DFT results

formula	symmetry	system	method	atomic volume [Å³/atom]	measured
tetragonal Al3InP4	#115	-	DFT (PBEsol)	21.6	-
Ba2PI	R-3m	-	PET-OMAD-S (machine-learned potential)	39.0	-
alpha-Sn	Fd-3m	+1.6% biaxial strain in the (110) plane	PET-OMat-S (machine-learned potential)	37.7	unstrained Sn (Fd-3m): volume = 34.19 Å³/atom (diffraction)
zinc-blende beryllium telluride	-	-	PBEsol+D3	21.7	-
cubic perovskite cesium calcium fluoride	-	-	DFT (PBE)	19.2	-
vacancy-ordered double perovskite cesium hexachloroplatinate	#225	-	DFT (r2SCAN)	30.5	volume = 29.41 Å³/atom (diffraction)
sphalerite zinc selenide	-	-	AM05+U	21.7	volume = 22.55 Å³/atom (diffraction)
rhombohedral Cd2STe	#160	-	DFT (PBE)	30.9	-
BaIr2P2	I4/mmm	-	PET-OMAD-S (machine-learned potential)	19.5	volume = 19.58 Å³/atom (diffraction)
NiAs-type nickel(II) telluride	#194	-	DFT (PBE)	19.1	volume = 18.45 Å³/atom (diffraction)
tetragonal MoTaNb	#107	-	DFT (PBE)	17.3	-
NbTi3N4	Cmmm	-	GFN1-xTB (tight binding)	8.5	-
maldonite (BiAu2)	-	-	DFT (PBEsol)	20.9	volume = 20.87 Å³/atom (diffraction)
rock-salt TiN	Fm-3m	at 7.5 GPa	PET-OMAD-S (machine-learned potential)	9.0	TiN (Fm-3m) at ambient pressure: volume = 9.51 Å³/atom (diffraction)
tetragonal GeSi3	#115	+2.4% biaxial strain in the (110) plane	DFT (PBEsol)	21.2	-
B1 magnesium oxide	-	-	MACE-MPA-0 (machine-learned potential)	9.6	volume = 9.35 Å³/atom (300 K, diffraction)